Simulation summary

HfFe6Ir (space group P4/mmm), on the lattice of VFe6Ir / OFR2 / net spin moment 1.7 Bohr magnetons per atom
Bi2Se3 (space group P-42_1c) / sX-LDA / calculated minimum direct band gap 1.100 eV / median photon energy of the optical transitions 3.209 eV [experiment: Bi2Se3 (rhombohedral alpha, R-3m): band gap = 0.35 eV]
SiGeS4 (space group I-4), -3% biaxial strain in the (100) plane, other dimensions held / HSE06 (remark: doubtful: two programs disagree under PBEsol) / hole effective mass (harmonic mean over directions) 0.653 m0
Zr3Pd5 (space group P4/mmm), on the lattice of Ti3Pd5 / r²SCAN / C33 396.5 GPa / C44 82.84 GPa / ν (Hill average) 0.398
HfZrFe4 (space group P-3m1) / HSE06 / net spin moment 1.3 Bohr magnetons per atom
La4Sc4Ge4CN (space group Cmmm), +2.4% uniaxial strain along [100] / PET-OMat-S (machine-learned potential) / strain energy 6.584 meV atom⁻¹ / longitudinal stress in uniaxial tension (+) or compression (−) 3.788 GPa
YNbO4 (space group I4_1/amd) / HSE06 (remark: doubtful: it includes the strain energy of another functional's geometry) / formation energy per atom -3.3 eV atom⁻¹
MoPt3NiSi7 (space group Pmm2) / r²SCAN / N(E) within ~0.4 eV of E_F 0.478 states/eV per atom